quartz-type BAsO4: theory against experiment

Lattice constant c: lab: 10.304 Å (diffraction); 10.33 Å (quartz type) | calculated: DFT (r2SCAN) 10.38 Å
Lattice constant a: lab: 4.562 Å (quartz type); 4.547 Å (diffraction) | calculated: DFT (r2SCAN) 4.563 Å
Volume: lab: 10.25 Å³/atom (diffraction) | calculated: DFT (PBEsol) 10.4 Å³/atom; hybrid DFT (HSE06) 10.49 Å³/atom; SevenNet-0 (machine-learned potential) 10.86 Å³/atom; DFT (r2SCAN) 10.35 Å³/atom; DFT (PBE) 10.83 Å³/atom
Density: lab: 4.004 g/cm³ (high-pressure trigonal, quartz type, calculated from X-ray cell) | calculated: DFT (r2SCAN) 4 g/cm³; hybrid DFT (HSE06) 3.95 g/cm³; DFT (PBEsol) 3.98 g/cm³; DFT (PBE) 3.83 g/cm³